First-principles data

At the PBE level, zinc-blende AlN (under an applied pressure of 3 GPa) shows a volume of 10.5 Å³/atom. When AlN (P63mc) at ambient pressure is measured, the volume is 10.43 Å³/atom (diffraction).
According to PBEsol, VTaCN (space group R3m) has a volume of 9.8 Å³/atom.
According to r2SCAN, TaSiAs (space group P4/nmm) (+0.5% biaxial strain in the (001) plane) has a volume of 16.2 Å³/atom. In the lab, unstrained TaSiAs (P4/nmm) shows a volume of 16.03 Å³/atom (diffraction).
According to PET-OMat-S (machine-learned potential), NiFeVSi (space group I-4m2) (under an applied pressure of 16 GPa) has a volume of 10.7 Å³/atom.
At the PBE level, AuCoSi2 (space group Pmn21) (-2.4% uniaxial strain parallel to [100]) shows a volume of 14.2 Å³/atom.
According to CHGNet 0.3.0 (machine-learned potential), FeScO3 (space group R32) (at 4 GPa) has a volume of 11.0 Å³/atom.
According to PET-OMat-S (machine-learned potential), Co4B3 (space group C2/c) (-1.5% uniaxial strain parallel to [010]) has a volume of 8.2 Å³/atom.
According to PBE+U, ZnMn2K3F9 (space group P4/mmm) has a volume of 15.1 Å³/atom.
According to PBEsol, Ge5Si3C2 (space group R3m) has a volume of 17.3 Å³/atom.
According to PBEsol, CuPt-ordered Ga2PAs (space group R3m) has a volume of 21.3 Å³/atom.
At the MACE-MPA-0 (machine-learned potential) level, Nb2ZrHfN4 (space group Pmm2) shows a volume of 11.3 Å³/atom.
According to PET-OMat-S+D3(BJ) (machine-learned potential), W4SSe6Te (space group Cm) (-0.75% biaxial strain parallel to (100)) has a volume of 20.1 Å³/atom.
At the LDA level, La2Ag4AlGa (space group R-3m) shows a volume of 20.6 Å³/atom.
According to RPBE, Al4PAs3 (space group Pmm2) has a volume of 23.3 Å³/atom.
At the PET-OMat-S (machine-learned potential) level, MgSiN2 (space group P3m1) shows a volume of 11.1 Å³/atom.
At the PET-OMAD-S (machine-learned potential) level, Rb2TlScCl6 (space group Fm-3m) shows a volume of 32.2 Å³/atom.
At the r2SCAN level, Sn2O3 (space group P21/c) shows a volume of 14.1 Å³/atom.
According to PBEsol, Ti2Cu2Rb2PN3 (space group Fmm2) has a volume of 18.3 Å³/atom.
According to MACE-MPA-0 (machine-learned potential), BaCo2AsPO8 (space group R3) has a volume of 13.4 Å³/atom.
At the rev-vdW-DF2 level, FePO3 (space group C2/m) (remark: not the ground state) shows a volume of 11.3 Å³/atom.
According to MACE-MPA-0 (machine-learned potential), MgCdZnO3 (space group Imm2) has a volume of 13.7 Å³/atom.
At the PBE level, Fe3C2 (space group I4/mmm) (+1.5% biaxial strain parallel to (001)) shows a volume of 9.4 Å³/atom.
At the PBE level, AlGa5N4P2 (space group Cm) shows a volume of 14.3 Å³/atom.
According to rev-vdW-DF2, AlB5N5P (space group P3m1) has a volume of 9.2 Å³/atom.